Computed values

crystal, symmetry, system, theory, result, measured
LaVON2, Pc, -, r2SCAN+D4, calculated density 6.47 g/cm^3, -
tetragonal B₂Nb₂Os₅Sn, P4/mbm, -, GGA-PBE, bulk modulus K 284 GPa, -
hexagonal Ca₄Li₃Zn₅, P-6m2, -, GGA-PBE, mean atomic volume 22.0 Å³/atom, -
monoclinic AlBe₂Cl₂F₅, C2/m, -, HSE, theoretical minimum direct band gap 8.01 eV, -
Li3Al3Se4S2, Pna21, -, r2SCANh, theoretical energy band gap 4.66 eV, -
monoclinic In₂Lu₄O₉, C2/m, -, HSE, mean atomic volume 12.8 Å³/atom, -
cubic Cl₆CoTl₂V, Fm-3m, -, r2SCAN+U, enthalpy of formation -1.26 eV atom⁻¹, -
LiSr2AlO4, I-4, -, HSEsol, theoretical energy band gap 5.75 eV, -
tetragonal ordered CsI₀.₇₅Cl₀.₂₅, P4/mmm, -, r2SCAN+rVV10, calculated density 4.53 g/cm^3; ΔE vs. competing phases 18 meV/atom; E_coh 3.02 eV atom⁻¹, -
orthorhombic In₆LaNi₃, Pmmn, -, r²SCAN, mean atomic volume 20.1 Å³/atom, volume = 20.12 Å³/atom (diffraction)
tetragonal HfO₆Sr₂Ti, I4/m, -, r2SCANh, net spin moment 0.00 μ_B/atom, -
LaAcCl6, P21/m, -, r2SCAN+rVV10, net spin moment 0.00 μ_B/atom, -
hexagonal MoSeTe, P-6m2, "gap: HSE06, wavelength: 589, thickness: 500", "r2SCAN+rVV10 with independent particles and HSE06's gap, at long wavelengths", index of refraction n(λ → ∞) at the independent-particle level 3.85; IPA birefringence Δn(0) in the static limit 0.818, -
rhombohedral B₂Ca₂Ni₅, R-3m, -, GGA-PBE, mean atomic volume 12.8 Å³/atom, -
monoclinic HORb, P2₁/c, -, GGA-PBE, net spin moment 0.00 μ_B/atom, -
hexagonal BaGaSi, P-6m2, -, r2SCAN+rVV10, mean atomic volume 26.4 Å³/atom, -